DFT results

LiAgTe (space group F-43m) by HSE06@PBE -> calculated band gap 1.6 eV
MnFeCo6Si8 (space group R3, No. 146) by PET-OMat-S (machine-learned potential) -> Hill shear modulus 115.5 GPa, polycrystalline Young's modulus (Hill) 293.4 GPa, elastic stiffness c11 366.8 GPa, elastic stiffness c12 133.8 GPa, elastic stiffness c13 137.3 GPa, elastic stiffness c33 364.4 GPa
Hf2IrPtSi2 (space group Pmc2_1, No. 26), neutral interstitial silicon, 24-atom cell, from the pure elements by vdW-DF-cx (remark: doubtful: it includes the strain energy of another functional's geometry) -> E_form 4.2 eV
Ga2ScN3 (space group P6_3mc, No. 186) by HSE -> calculated maximum gap around the Fermi energy 3.252 eV, calculated E_gap (HOMO-LUMO) 3.252 eV
WO3 (space group P4/mmm, No. 123), neutral tungsten vacancy, under -0.5% of biaxial strain in the (001) plane, 32-atom cell by GGA-PBEsol (remark: doubtful) -> total spin moment per cell 0.118 μB, largest atomic spin magnetic moment 0.191 μB
PbRuO3 (space group I4/mcm, No. 140) by HSEsol -> calculated band gap 0.0 eV
ordered NiGe0.5Si0.5(010) surface (space group Pmn2_1, No. 31), 10.5 Å film by GGA-PBEsol -> D(E) averaged from about 0.2 eV below to about 0.2 eV above E_F 0.428 states/eV per atom
ZrWC (space group P3m1, No. 156) by GGA-PBE -> D(E) averaged from about 0.4 eV below to about 0.4 eV above E_F 0.553 states/eV per atom
CoCu2Al3 (space group P4/mmm), neutral Al vacancy (next to 6 Al and 8 Cu), 24-atom cell by GGA-PBEsol -> D(E) averaged from about 0.4 eV below to about 0.4 eV above E_F 0.347 states/eV per atom, spin polarization around the Fermi energy 1.44 %, total spin moment per cell 1.889 μB, largest atomic spin magnetic moment 0.518 μB
KAg3Se2(100) surface (space group C2/m, No. 12), 7.5 Å film by GGA-PBE -> E_vac − E_VBM 4.0 eV
ordered In0.25Ga0.75S (space group P3m1, No. 156), sulfur-site chlorine (site 3 of 4), 1 in 16 by r2SCAN+D3(BJ) (remark: doubtful: the moment doesn't fit the electron count, so bands are partly filled on this k-mesh) -> calculated maximum gap around the Fermi energy 0.779 eV, calculated E_gap (HOMO-LUMO) 0.000 eV
Al6Sb2PAs3 (space group P31m, No. 157) by GGA-PBEsol -> CBM effective mass 0.13 m0
CdI2-type HfSe2 by HSE06@PBE -> calculated min. direct gap 2.252 eV [lab value: smallest direct gap 2.02 eV (1T, reflectivity)]
GaS, Br substituting for S in a sheet, 1 in 18 by HSE (remark: doubtful) -> total spin moment per cell 1 μB
ScPdZn(100) surface (space group Cmcm, No. 63), 6.4 Å film by r²SCAN -> work function φ 3.9 eV
ordered GaP0.2As0.8(11-20) surface (space group R3m, No. 160), 8.1 Å film by r2SCAN+D3(BJ)-ATM -> CBM depth below vacuum 3.9 eV